Calculated properties

LaPt2GeSi in Pmm2, no. 25 by BLYP => density of states within about 0.2 eV of the Fermi level 0.533 states/eV per atom
hcp Hf, +0.75% biaxial strain in the (10-10) plane by PET-OMAD-S (machine-learned potential) (remark: without LO-TO splitting) => highest zone-center phonon 109 cm⁻¹
Mg6S4SeTe in P3m1, no. 156 by DFT-PBEsol => bulk modulus 51 GPa
rock-salt LaSb in Fm-3m by r²SCAN+D4 => volume 35.0 Å³ per atom; vs experimental value: volume 33.93 Å³/atom (diffraction)
romarchite (SnO) by r²SCAN+rVV10 => volume 17.2 Å³ per atom; vs experimental value: volume 18.13 Å³/atom (296 K, diffraction)
Cd2ZrHfO6 in P4/mmm, no. 123 by DFT (LDA) (remark: doubtful: it includes the strain energy of another functional's geometry) => formation energy -2.63 eV per atom
TlBiS2 in R-3m, -3.6% uniaxial strain along [11-20] by DFT (LDA) (remark: without LO-TO splitting) => highest zone-center phonon 247 cm⁻¹
rutile SnO2 in P4_2/mnm, no. 136, -1% biaxial strain in the (110) plane by DFT (LDA) => volume 11.5 Å³ per atom; vs experimental value: unstrained SnO2 (P42/mnm): volume 11.92 Å³/atom (diffraction)
Fe3CoPdNi in P4mm, no. 99 by DFT-PBEsol => density of states within about 0.2 eV of the Fermi level 1.010 states/eV per atom, spin polarisation near the Fermi level -67.63 %, largest spin moment on one atom 2.787 μB
BaMnPb2 in I4/mmm, no. 139 by DFT (LDA) => density of states within about 0.2 eV of the Fermi level 0.772 states/eV per atom, largest spin moment on one atom 3.624 μB
GaAl2N3 in P3m1, no. 156, +1% biaxial strain in the (0001) plane, other dimensions held by DFT-PBEsol => computed band gap 2.82 eV; vs experimental value: GaAl2N3 (alloy, P63mc): band gap 4.87 eV (film, optical transmittance and reflectance)
Au2AgSn in P-6m2, no. 187 by LAK => density of states within about 0.2 eV of the Fermi level 0.462 states/eV per atom